{"compound": "In2Ga6As3PSb4", "space_group": "Fmm2", "method": "PET-OMat-S (machine-learned potential)", "longitudinal sound speed in the polycrystalline material [km/s]": 4.115, "polycrystalline shear wave velocity [km/s]": 2.369, "Debye temperature (elastic) [K]": 258.2}
{"compound": "Sc2IrPtIn4", "space_group": "Amm2", "system": "neutral In vacancy (12-fold site), 24-atom cell", "method": "PBEsol", "N(E) within ~0.4 eV of E_F [states/eV per atom]": 0.534}
{"compound": "YSc2Al", "space_group": "P4/mmm", "system": "neutral Al vacancy, 32-atom cell", "method": "r2SCAN+SOC", "N(E) within ~0.4 eV of E_F [states/eV per atom]": 1.327}
{"compound": "AlGa3P2As2", "space_group": "I4/mmm", "method": "MACE-MPA-0 (machine-learned potential)", "average volume per atom [A^3/atom]": 17.7}
{"compound": "MgZn2O3", "space_group": "Amm2", "method": "DSH", "calculated widest DOS gap near the Fermi level E_F [eV]": 4.404, "calculated gap between the highest occupied and lowest unoccupied levels [eV]": 4.404, "lab value": "MgZn2O3 (alloy, P63mc): band gap = 3.99 eV (film, optical transmission)"}
{"compound": "Nb3Mn7FeIn", "space_group": "P3m1", "method": "HSE06", "N(E) within ~0.4 eV of E_F [states/eV per atom]": 0.722}
{"compound": "TiTaNbRu3", "space_group": "P4mm", "system": "neutral niobium antisite on the tantalum site (Nb_Ta), 24-atom supercell, referenced to the pure elements", "method": "r2SCAN+SOC", "defect formation enthalpy ΔH_f [eV]": 0.36}
{"compound": "Ag3GaAl2", "space_group": "Pmmn", "method": "PBEsol", "Debye temperature (elastic) [K]": 286.5}
{"compound": "(100)-oriented zinc selenide surface", "space_group": "P4_2/mnm", "system": "10.3 Å thick", "method": "PET-OMat-S+D3(BJ) (machine-learned potential)", "γ_surf [J/m²]": 0.37, "lab value": "ZnSe (F-43m): surface energy = 0.6 J/m² ((110) face, fracture energy, fracture experiments)"}
{"compound": "(110)-oriented TaW2Mo surface", "space_group": "F-43m", "system": "4.5 Å thick", "method": "HISS+SOC", "calculated bandgap [eV]": 0.00}
{"compound": "HfZrSn2S8", "space_group": "P2/m", "system": "neutral tin-site vacancy (V_Sn) (site 2 of 2), 24 atoms per supercell", "method": "HSE06+D3(BJ)", "calculated widest DOS gap near the Fermi level E_F [eV]": 0.741, "calculated gap between the highest occupied and lowest unoccupied levels [eV]": 0.741, "total magnetization of the cell [μ_B]": 0.000, "largest local spin magnetic moment μ_spin [μ_B]": 0.000}
{"compound": "rock-salt cadmium sulphide", "method": "HSE06", "calculated widest DOS gap near the Fermi level E_F [eV]": 1.243, "calculated gap between the highest occupied and lowest unoccupied levels [eV]": 1.243, "lab value": "CdS (phase not stated): band gap = 2.4 eV (bulk macrocrystals)"}
{"compound": "Ti6Pt7Al16", "space_group": "Fm-3m", "system": "niobium incorporated on the titanium sublattice (Nb_Ti), site fraction 1/6", "method": "r2SCAN+SOC", "remark": "doubtful: it includes the strain energy of another functional's geometry", "energy of substitution [eV]": 0.37}
{"compound": "Zr2TaSe6", "space_group": "C2/m", "system": "two-dimensional crystal, 2-layer stack", "method": "rVV10", "N(E) within ~0.2 eV of E_F [states/eV per atom]": 0.369}
{"compound": "Nb4Sn3", "space_group": "I4/mmm", "method": "PBEsol", "calculated bandgap [eV]": 0.00}
{"compound": "SrLaCu2As2", "space_group": "P-3m1", "method": "HISS", "N(E) within ~0.4 eV of E_F [states/eV per atom]": 0.262}